{"formula": "TaMo3Se8", "sg": "No. 187", "case": "ε_biax = +0.8% in the (0001) plane", "xc": "rev-vdW-DF2", "N(E) within ~0.4 eV of EF [states/eV per atom]": 0.217, "total energy per atom referenced to zero strain [meV atom⁻¹]": 1.646, "average of the two in-plane principal stresses (tension taken as positive) [GPa]": 1.677}
{"formula": "TlInCl6", "sg": "No. 5", "case": "ε_biax = -1.2% in the (001) plane", "xc": "HSE06+D3", "unit-cell edge length a [Å]": 6.475, "lattice parameter b [Å]": 11.21, "lattice parameter c [Å]": 6.571, "D_calc [g/cm^3]": 3.913, "⟨dNN⟩ [Å]": 2.534, "minimum first-shell distance around Cl [Å]": 2.525}
{"formula": "Mg2Cu", "sg": "P4/mmm", "experiment": "Mg2Cu (Fddd): formation enthalpy -28.65 kJ/mol (calorimetry)", "xc": "vdW-DF2", "formation energy per atom [eV per atom]": -0.09}
{"formula": "Mg3WN4", "sg": "C2/m", "xc": "mBJ", "average electron effective mass [m_0]": 1.52}
{"formula": "hexagonal barium fluoride", "case": "at 12 GPa", "experiment": "BaF2 (phase not stated) at ambient pressure: refractive index 1.4741 (cubic)", "xc": "TPSSh", "strong-absorption onset (α = 10 μm⁻¹) [eV]": 8.550, "spectral reflectance at 589 nm [%]": 6.226, "optical constant n at 589 nm": 1.665, "imaginary refractive index (589 nm)": 0.000, "optical constant n at 193 nm": 1.801, "imaginary refractive index (193 nm)": 0.000}
{"formula": "Ta2WGe2", "sg": "No. 127", "case": "+3% (001) biaxial strain, out-of-plane dimension fixed", "xc": "WC", "N(E) within ~0.2 eV of EF [states/eV per atom]": 0.604}
{"formula": "Pt5Au3", "sg": "R-3m", "xc": "EAM (force field)", "wavenumber of the lowest-lying optical phonon at the Brillouin zone centre (negative if imaginary) [cm⁻¹]": 47.14}
{"formula": "SrCa2In2As4", "sg": "No. 2", "case": "P-1-ordered", "xc": "r²SCAN", "calculated VBM–CBM gap [eV]": 0.58}
{"formula": "SnHg4SeTe4", "sg": "No. 44", "xc": "optB88-vdW", "average electron effective mass [m_0]": 0.32}
{"formula": "TaNb2Mo2W6", "sg": "No. 8", "case": "-3% (100) biaxial strain, out-of-plane dimension fixed", "xc": "HSE03", "calculated VBM–CBM gap [eV]": 0.00}
{"formula": "Ti2RuNiBi2", "sg": "I-42d", "case": "+0.8% biaxial strain in the (001) plane", "xc": "PBE0-1/3", "calculated VBM–CBM gap [eV]": 1.59}
{"formula": "polar orthorhombic hafnium oxide", "sg": "No. 29", "experiment": "HfO2 (phase not stated): band gap 6.0 eV", "xc": "DD-RSH-CAM", "calculated VBM–CBM gap [eV]": 7.07}
{"formula": "Ga4AlBP4Sb2", "sg": "No. 8", "xc": "GGA-PBEsol", "average electron effective mass [m_0]": 0.26}
{"formula": "BeCu2HfTe4", "sg": "No. 82", "xc": "GGA-PBEsol", "average electron effective mass [m_0]": 0.52}
{"formula": "C12H4N2Se2", "sg": "No. 2", "xc": "HSE06+D3(BJ)", "remark": "doubtful", "hole effective mass (harmonic mean over directions) [m_0]": 2.829}
{"formula": "RuPN", "sg": "No. 31", "case": "Pm-ordered", "xc": "GGA-PBEsol", "N(E) within ~0.4 eV of EF [states/eV per atom]": 0.160, "energy relative to the ordered Pmn21 structure [meV atom⁻¹]": 2.234}